Simulation summary

- AgCu (P4/mmm): r2SCAN V/N 14.4 Å³/atom
- rubidium tetrafluoroaluminate (Pmmn): r2SCAN V/N 13.6 Å³/atom; vs measured: volume = 13.63 Å³/atom (diffraction)
- Mn3Se4O12 (P-1): r²SCAN+U+rVV10 V/N 13.9 Å³/atom
- Pd3Se2 (R32): r2SCAN V/N 18.9 Å³/atom
- HfGe (Pnma): r2SCAN V/N 18.1 Å³/atom
- Ga6TiLi (P4/mmm): r2SCAN V/N 15.5 Å³/atom
- In3LaN4 (Cm): r2SCAN V/N 17.1 Å³/atom
- Zn2CaO3 (Cmc21): r2SCAN V/N 13.3 Å³/atom